Calculations on Sr₄Ni₄Sn₂Si₅Ge [Cm, #8] with SevenNet-0 (machine-learned potential) yield an atomic volume of 20 A^3/atom.
Calculations on Ta₃NbN₄O₄ [C2, #5] with SevenNet-l3i5 (machine-learned potential) yield an atomic volume of 13 A^3/atom.
With DFT-PBEsol, we obtain for Co₃In₂O₈ [C2/m, #12] an atomic volume of 10 A^3/atom.
Calculations on NbMo5CN5 [Pm] with PET-MAD-S 1.6 (machine-learned potential) yield an atomic volume of 10 A^3/atom.
Calculations on Sc2HfPd3Ge3 [Amm2] with PET-OMat-S (machine-learned potential) yield an atomic volume of 17 A^3/atom.
With DFT-PBEsol, we obtain for TaSbO₅ [Pmc2₁, #26] (remark: doubtful: a reported test of magnetic order or of stability may not show what is said of it) an atomic volume of 14 A^3/atom.
With DFT-PBEsol, we obtain for ErTl [Pm-3m, #221] an atomic volume of 27 A^3/atom. Experiment gives it a volume of 25.64 Å³/atom (diffraction).
With SevenNet-0 (machine-learned potential), we obtain for Ir2Rh [I4/mmm] an atomic volume of 14 A^3/atom.
Calculations on FeInGaSe₄ [I-4, #82] with DFT-PBEsol yield an atomic volume of 25 A^3/atom.
With DFT-PBEsol, we obtain for Hf₄ZrAl [P-6, #174] an atomic volume of 21 A^3/atom.
Calculations on SrBi₂S₆ [P-31m, #162] with DFT-HSE06 yield an atomic volume of 28 A^3/atom.
With MACE-MPA-0+D3(BJ) (machine-learned potential), we obtain for HgZn2S3 [Fdd2] an atomic volume of 21 A^3/atom.